As measured, unstrained MoN (P63mc) has a band gap of 0 eV (a metal, no gap). Calculations on molybdenum mononitride in P6₃/mmc (+1.2% biaxial strain in the (10-10) plane) with HSE06 hybrid DFT yield a calculated band gap of 0.0 eV.

In experiments on unstrained GeO2 (rutile, P42/mnm), the band gap is 4.68 eV. Calculations on tetragonal germanium oxide (-1% biaxial strain in the (110) plane) with DFT (PBEsol) yield a calculated band gap of 1.8 eV.

Calculations on Zn₂SnSiSb₄ in I4̄ with GW (G0W0@HSE06) yield a calculated band gap of 1.0 eV.

Experiment gives YCuO2 (phase not stated) an optical gap of 3.5 eV. With LDA+U, we obtain for 3R-YCuO₂ a calculated band gap of 2.9 eV.